According to GGA-PBEsol, a (11-20) film of PtNiO2 (about 7 Å thick (on the ordered crystal's own axes)) (remark: not the ground state) has an a of 4.932 Å, a unit-cell parameter b of 6.176 Å, a mean distance to the closest neighbouring atom of 1.911 Å and an out-of-plane distance between the outermost atoms of 5.673 Å.

At the r²SCAN level, Ag substituting for Sr in tetragonal SrHfO3 (space group I4/mcm) (1 in 6) shows an a of 5.725 Å, a lattice constant c of 8.292 Å, an average distance from the dopant site to its 8 nearest neighbors of 2.732 Å and a lattice volume change on a per-atom basis of -0.638 %.

According to r²SCAN, a Ru atom occupying a Co lattice site (site 1 of 3) in Hf2Co5B4 (space group Fmmm) (1 in every 15 substituted) has an a of 4.861 Å, a unit-cell parameter b of 8.870 Å, a lattice constant c of 10.66 Å, an average distance from the dopant site to its 4 nearest neighbors of 2.040 Å and a lattice volume change on a per-atom basis of 2.054 %.

At the r²SCAN level, an As atom occupying a Se lattice site in AgCd2GaSe4 (space group I-42m) (1 in every 16 substituted) shows an a of 6.088 Å, a lattice constant c of 11.58 Å, an average distance from the dopant site to its 4 nearest neighbors of 2.553 Å and a lattice volume change on a per-atom basis of -0.061 %.

According to r²SCAN, Y8Si3Te4Se (space group R-3m) has an a of 8.440 Å and a lattice constant c of 21.23 Å.

According to r²SCAN, a Bi atom occupying a W lattice site in VWCr2 (space group P4/mmm) (1 in every 8 substituted) has an a of 4.204 Å, a lattice constant c of 2.986 Å, an average distance from the dopant site to its 8 nearest neighbors of 2.660 Å and a lattice volume change on a per-atom basis of 1.797 %.

According to GGA-PBEsol, Ga substituting for Al (11-fold site) in CrPt2Al4 (space group C2/m) (1 in 24) has an a of 7.341 Å, a unit-cell parameter b of 4.240 Å, a lattice constant c of 7.232 Å, an average distance from the dopant site to its 11 nearest neighbors of 2.784 Å and a lattice volume change on a per-atom basis of 0.046 %.

According to GGA-PBEsol, a Ca atom occupying a Ti lattice site in ramsdellite-type TiO2 (6.25% Ca doping) has an a of 9.468 Å, a unit-cell parameter b of 2.989 Å, a lattice constant c of 4.963 Å, an average distance from the dopant site to its 6 nearest neighbors of 2.235 Å and a lattice volume change on a per-atom basis of 3.708 %.

At the r²SCAN level, AuAgCuIn (space group P3m1) shows an a of 3.032 Å, a lattice constant c of 8.783 Å, a mass per unit volume of 11.48 g/cm³, a mean distance to the closest neighbouring atom of 2.729 Å and a minimum interatomic distance of 2.644 Å.

At the r²SCAN level, SrNiCu2 (space group R3m) shows an a of 4.135 Å, a lattice constant c of 15.44 Å, a mass per unit volume of 5.958 g/cm³, a mean distance to the closest neighbouring atom of 2.520 Å and a minimum interatomic distance of 2.399 Å.

Experiment gives ZrS3 (P21/m) a = 5.111, b = 3.618, c = 8.973 Å (powder XRD at room temperature, on the paper's own axes). At the r²SCAN+D3(BJ) level, ZrS3 (space group P21/m) shows an a of 5.137 Å, a unit-cell parameter b of 3.634 Å, a lattice constant c of 8.996 Å and a β (conventional cell) of 97.27 deg.

At the r²SCAN level, substitutional Pd (site 1 of 2) in Ge-III (1 in every 48 substituted) shows an a of 5.954 Å, a lattice constant c of 7.083 Å, an average distance from the dopant site to its 4 nearest neighbors of 2.453 Å and a lattice volume change on a per-atom basis of 0.091 %.